Crystal & Space group & System & experiment & Method & Remark & Result \\
\hline
rock-salt YN & No. 225 & uniaxially strained by -0.8% along [110] & unstrained YN (Fm-3m): volume 14.50 Å³/atom (diffraction) & GGA-PBE & - & volume 14.6 Å³ per atom \\
Sn$_{2}$CGe & No. 8 & - & - & PET-OMat-S (machine-learned potential) & - & enthalpy of formation 0.57 eV/atom \\
VCuI$_{2}$F & No. 10 & - & - & HSE03 & - & magnetization M 0.00 μB per atom \\
Li2TaNbO6 & R-3 & - & - & GGA-PBEsol & doubtful: it includes the strain energy of another functional's geometry & enthalpy of formation -2.66 eV/atom \\
anhydrite (CaSO$_{4}$) & - & - & volume 12.73 Å³/atom (diffraction) & r²SCAN & - & volume 12.7 Å³ per atom \\
GaAs & - & - & volume 22.59 Å³/atom (diffraction) & r²SCAN & - & volume 22.9 Å³ per atom \\
AgNaCl2 & R-3m & - & - & GGA-PBE & doubtful & hole conductivity effective mass (directional harmonic mean) 1.843 m_0 \\
beta-CuBr & - & - & volume 23.77 Å³/atom (diffraction) & GGA-PBE & - & volume 23.5 Å³ per atom \\
YZr$_{2}$Ni$_{3}$Al$_{3}$ & No. 44 & +1.2% biaxial strain parallel to (001) & - & GGA-PBE & - & largest Ni–ligand distance in the first coordination shell 2.806 Å; out-of-plane strain normal to (001) -1.058 % \\
CoAgSnSb & Pmn21 & - & - & GGA-PBE & - & ρ$_{calc}$ 8.555 g/cc; average nearest-neighbour interatomic distance 2.654 Å; unit-cell parameter a 3.260 Å; cell parameter along the b axis 8.744 Å; unit cell dimension c 5.546 Å; mean bond length between the Sn site and its 6 nearest neighbours 2.845 Å \\
graphite (C) & No. 194 & -1% biaxial strain parallel to (0001) & - & GFN1-xTB (tight binding) & - & frequency of the lowest Γ-point optical mode (negative values denote imaginary frequencies) 21.15 cm⁻¹ \\
TaNbO$_{5}$ & No. 10 & - & - & HSE06@PBE & - & theoretical direct gap E$_{g}$,dir 4.592 eV \\